Calculated properties

Calculations on Rb2Li2ThO4 (rubidium lithium thorium oxide) (space group C2/m) with HLE16 yield a one-third of the trace of the high-frequency dielectric tensor of 2.788 and a n_avg (long-wavelength limit, mean over directions) of 1.670.

With LDA, we obtain for BeCd2ZnTe4 (beryllium cadmium zinc telluride) (space group I-4) a V/N of 28 Å³/atom.

With LDA, we obtain for AlGaZnO4 (aluminum gallium zinc oxide) (space group R3m) a V/N of 10 Å³/atom.

With PET-OMAD-S (machine-learned potential), we obtain for BaCaMg intermetallic (space group P4/nmm) a formation enthalpy of 0.0 eV atom⁻¹.

Calculations on PtGe2 (platinum germanide) (space group Fm-3m) with SCAN yield a V/N of 18 Å³/atom. In experiments on PtGe2 (Pnnm), the volume is 17.39 Å³/atom (diffraction).

With r2SCAN+D3(BJ), we obtain for Ti2ZrS3Se3 (space group P3m1) (at 2 GPa) a V/N of 21 Å³/atom.

With r2SCAN, we obtain for ordered Sc0.5In0.5N (space group R-3m) (-1.5% biaxial strain in the (0001) plane) a V/N of 12 Å³/atom.

With r2SCAN+D4, we obtain for LaAuO2 (lanthanum gold oxide) (space group R-3m) a calculated direct band gap of 2.934 eV.

Calculations on ordered In0.25Al0.75Sb (space group I-42m) (+2% biaxial strain in the (100) plane) with PET-OMAD-S (machine-learned potential) yield a V/N of 31 Å³/atom.

With r2SCAN+D3(BJ), we obtain for SiGe5P6 (space group Cm) a density of 3.723 g/cm3, an average nearest-neighbor distance ⟨dNN⟩ of 2.309 Å, a lattice constant a of 6.241 Å, a b of 10.81 Å, a c lattice constant of 7.910 Å and a ∠(a, c) of the conventional cell of 105.2 °.

Calculations on PdCuSbO (space group P4/nmm) with HSE06 yield a bulk modulus K of 55 GPa.

With HSE06, we obtain for ScO (scandium oxide) (space group P6_3/mmc) (remark: doubtful) an average Fermi velocity of 6.125 10⁵ m/s.